DFT results

1. Ca3Ga4O9 [Cmm2]: HSE06 mean atomic volume 13.4 Å³/atom; vs observed: volume 13.39 Å³/atom (diffraction)
2. monoclinic Ta11W5 [Pm]: r²SCAN+rVV10 shear modulus 67 GPa, elastic modulus 184 GPa
3. Li2CdGeO4 [Pmn21]: r2SCAN lattice contribution to the thermal conductivity at 300 K, maximized over direction (Boltzmann equation, r2SCAN functional) 10.33 W/(m K)
4. HoIrSi3 [I4mm], (101) surface: r2SCAN surface energy 1.38 J m⁻²
5. SmAuAs2 [Pnma]: Meep, on r²SCAN dense-line contrast of the mask 94.6 %, best focus (BF) difference between two pitches on the photomask 7.6 nm
6. La3ScO6 [Ia-3]: HSE06 mean atomic volume 16.5 Å³/atom
7. orthorhombic MgV2O5 [Cmcm]: r²SCAN+U net magnetization 0.00 μ_B/atom
8. NaB6 [Pm-3m], (100) surface: PBEsol surface energy 1.55 J m⁻²
9. thortveitite-type indium disilicate: G0W0 with spin-orbit coupling calculated E_g 5.75 eV
10. rhombohedral silver orthoborate [R-3c], gap: HSE06, wavelength: 589, thickness: 500: r²SCAN with independent particles and HSE06's gap, at 589 nm refractive index n at 589 nm (below the direct band gap) 2.23, birefringence at 589 nm (if below the direct band gap) 0.132
11. triclinic Y4Zr3O12 [P-1]: r2SCAN shear modulus 78 GPa, elastic modulus 203 GPa
12. cubic Y4PdZn(311) surface [F-43m]: r2SCAN surface energy 1.14 J m⁻²
13. orthorhombic Mg2TeO5 [Cmcm]: HSE06 calculated E_g 4.17 eV
14. CuPt-type InGaP2: Boltzmann equation in r²SCAN ratio of coherence conductivity κ_c to total lattice thermal conductivity κ_L at 300 K (BTE with the r2SCAN functional) 0.00 %, ratio of maximum to minimum directional lattice thermal conductivity at 300 K from the Boltzmann transport equation with the r2SCAN functional 1.08, κ_lat along the lowest-conductivity axis (T = 300 K, BTE, r²SCAN) 42.46 W/(m K), mean relative spectral width of the phonon modes at 300 K from Boltzmann transport theory at the r²SCAN level 0.50 %, isotropic average of the lattice thermal conductivity tensor at 300 K (Boltzmann transport, r2SCAN meta-GGA) 44.79 W/(m K), isotropically averaged lattice contribution to the thermal conductivity for a crystallite size of 20 nm at 300 K (DFT, r2SCAN) 5.1 W/(m K)
15. monoclinic K2AsTe3 [P21/c]: r²SCAN+rVV10 formation energy from the elements -0.67 eV/atom
16. monoclinic Cs3Er5P6S24 [Cc]: HSEsol volumetric mass density 3.54 g/cm³, formation energy with respect to competing phases -40 meV/atom
17. monoclinic yttrium oxyorthogermanate [C2/c]: the Bethe-Salpeter equation (on r²SCAN's bands) S_1 exciton binding energy (BSE) 0.494 eV, splitting between the lowest singlet and the first non-dark singlet 0.000 meV, energy offset ΔE of the lowest optically bright exciton from the lowest singlet state 0.000 meV
18. orthorhombic BaCaZnP2(130) surface [Cmc21]: r²SCAN+rVV10 surface energy 0.86 J m⁻²
19. orthorhombic HfNiSi(101) surface [Pnma], spin polarisation off: r2SCAN E_vac − E_F 3.79 eV
20. monoclinic CoRuSe4 [P21/c]: r²SCAN, with independent particles extinction coefficient k of the film at 193 nm 1.68, index of refraction of the film at 193 nm 1.55
21. tetragonal GaAlAs2 [P-4m2], temperature: 300: Boltzmann equation in PET-MAD, on a structure that the potential relaxed and DFT didn't relative coherence contribution to the lattice thermal conductivity at 300 K (BTE, machine-learned potential) 0.00 %, relative weight of the four-phonon channel in the scattering of phonons that carry heat, from MLIP-based Boltzmann transport at 300 K 11.0 %, phonon mean free path at which the normalized cumulative κ_L reaches 0.5 (BTE with an MLFF, T = 300 K) 219.7 nm, MLIP lattice thermal conductivity in the a direction at 300 K from the phonon BTE 41.53 W/(m K), κ_L along b at 300 K (BTE, MLIP) 41.53 W/(m K), c-axis phonon thermal conductivity κ_ph at T = 300 K (Boltzmann transport equation, MLFF) 36.74 W/(m K); vs observed: Al0.5Ga0.5As (alloy, F-43m): thermal conductivity 11 W/(m K) (alloy)
22. Mg2Zn3SeS4 [I-4m2]: perturbation theory (r²SCAN) ion-clamped dielectric constant passed to AMSET 4.8
23. BaGe6N8 [Imm2]: r2SCAN r2SCAN-calculated ε_inf 5.12
24. orthorhombic La3Cu4Ga4 [Immm]: r2SCAN shear modulus 24 GPa, elastic modulus 66 GPa